Computed values

Calculations on HfV3O8 [Pm] with hybrid DFT (HSE06) yield a maximum local spin moment of 1.066 μB. Calculations on a 2D sheet of GeBi2Se2Te2 with DFT (r2SCAN) yield an electron affinity (EA) of 4.8 eV. With DFT-PBE, we obtain for SiGe7 [Cm] (at 1 GPa) an average DOS within approximately ±0.2 eV of the Fermi level of 0.023 states/eV per atom. Measurements on InN (F-43m) find a highest zone-centre phonon of 457 cm⁻¹ (film, Raman scattering). Calculations on cubic InN (-1.5% biaxial strain in the (001) plane) with DFT (LDA) (remark: without LO-TO splitting) yield a highest-frequency Γ mode without LO–TO splitting of 487 cm-1. Calculations on Mn2Co4HgGe [R-3m] with SevenNet-l3i5 (machine-learned potential) yield an average volume per atom of 13 Å^3/atom. Experiment gives unstrained CuGaS2 (I-42d) a density of 4.45 g/cm³ (single crystal). Calculations on CuGaS2 [R-3m] (-3% biaxial strain in the (0001) plane) with DFT (r2SCAN) yield an a of 3.421 angstrom, a lattice constant c of 17.80 angstrom, a calculated density of 5.449 g/cm3, an avg. NN distance r_NN of 2.462 angstrom, a d_min(Ga–first shell) of 2.454 angstrom and a first-shell Ga bond distance (max.) of 2.454 angstrom. With DFT-PBEsol, we obtain for InGaAl4P6 [C222] (-0.75% uniaxial strain along [010]) an a of 5.552 angstrom, a lattice constant b of 16.41 angstrom, a lattice constant c of 5.552 angstrom, a calculated density of 3.139 g/cm3, an avg. NN distance r_NN of 2.376 angstrom and a d_min(In–first shell) of 2.513 angstrom. In the lab, Pt (Fm-3m) shows a bulk modulus of 276 GPa (fcc). Calculations on Pt [Fm-3m] with DFT (r2SCAN) yield a B_0 of 273 GPa. In experiments on CuGaSe2 (I-42d), the band gap is 1.7 eV (experimental value quoted from Samanta). Calculations on CuGaSe2 [P63/mmc] with PBE+U (remark: doubtful: so small a gap may close between the k-points) yield a calculated energy gap of 0.1 eV. When unstrained NiTe2 (P-3m1) is measured, the band gap is 0 eV (a metal, no gap). Calculations on NiTe2 [P-3m1] (on the lattice of PdTe2) with rev-vdW-DF2 yield a calculated energy gap of 0.0 eV. Calculations on La2GaAlO6 [P4/mmm] (at 5 GPa) with DFT-PBEsol (remark: doubtful: the k-points may have missed a band edge, or a crossing of bands) yield a harmonic mean of the directional hole effective masses of 1.257 m_e. With hybrid DFT (HSE06), we obtain for Cd3ZnTe2Se2 [Pm] (-1.5% biaxial strain in the (001) plane) a calculated E_g^dir of 1.363 eV. In the lab, PbAs2S4 (Pnma) at ambient pressure shows a volume of 23.16 Å³/atom (diffraction). With DFT-PBE, we obtain for PbAs2S4 [Pnma] (at 4 GPa) an average volume per atom of 21 Å^3/atom. Calculations on CrFeRh4Ge2 [R-3m] with PET-OMat-S (machine-learned potential) yield a C11 of 217.7 GPa, a C12 of 176.3 GPa, a C13 of 127.9 GPa, a C33 of 255.0 GPa and a C44 of -5.68 GPa. With DFT (LDA), we obtain for cubic TiF3 an average DOS within approximately ±0.4 eV of the Fermi level of 0.573 states/eV per atom, a spin polarization P close to the Fermi level of 79.39 % and a maximum local spin moment of 1.038 μB. With WC, we obtain for Al4P3As [Amm2] a harmonic mean of the directional hole effective masses of 0.292 m_e. With revTPSS, we obtain for TiTaCu6 [Pmm2] an average DOS within approximately ±0.2 eV of the Fermi level of 0.476 states/eV per atom. With DFT (r2SCAN), we obtain for GaAl2InO6 [R3] an average volume per atom of 10 Å^3/atom. Calculations on Ni2Ge [P63/mmc] with PW91 yield an average DOS within approximately ±0.2 eV of the Fermi level of 0.609 states/eV per atom. Calculations on GeSi3O8 [Cmmm] with DFT-PBEsol yield a first-shell O bond distance (max.) of 1.896 angstrom. With DFT-PBE, we obtain for WPtS2Te2 [Cm] an average volume per atom of 24 Å^3/atom. Calculations on Al4PAs3 [P-43m] (+2% uniaxial strain along [001]) with DFT (r2SCAN) yield an average volume per atom of 22 Å^3/atom. Calculations on Pb2HfTiO6 [P4mm] with DFT-PBEsol yield a calculated E_g^dir of 2.751 eV. Calculations on KAgAlF5 [Pmmm] (+3.38% shear strain between [001] and [100]) with PBE+D3 (remark: doubtful) yield a harmonic mean of the directional hole effective masses of 5.258 m_e.